Q: What does GFN1-xTB (tight binding) give for Co$_3$Ni$_2$Si$_{10}$ [Immm] (-1% (100) biaxial strain)?
A: The volume is 14 Å³ per atom.

Q: What does SevenNet-0 (machine-learned potential) give for delta-HAlO$_2$ [Pmn2$_1$]?
A: The volume is 7 Å³ per atom.
Experiment gives it a volume of 7.05 Å³/atom (diffraction).